Calculated properties

crystal; space group; system; experimental value; method; result
CuPbBi; F-43m; at 3 GPa; -; HSE06; softest optical mode frequency at q = 0 (negative if unstable) 61.29 cm⁻¹
Sc₆Sn₂SiTe₃; C2/m; at a pressure of 0.5 GPa; -; HSEsol+SOC; electronic DOS in a window of about ±0.4 eV centered on the Fermi energy 0.174 states/eV per atom
RhPtZnSn; Pmmm; -; -; BLYP; formation energy from the elements -0.30 eV per atom
NiAs-type SnCu; -; -; volume 19.33 Å³/atom (diffraction); BEEF-vdW; average volume per atom 20.0 Å³ per atom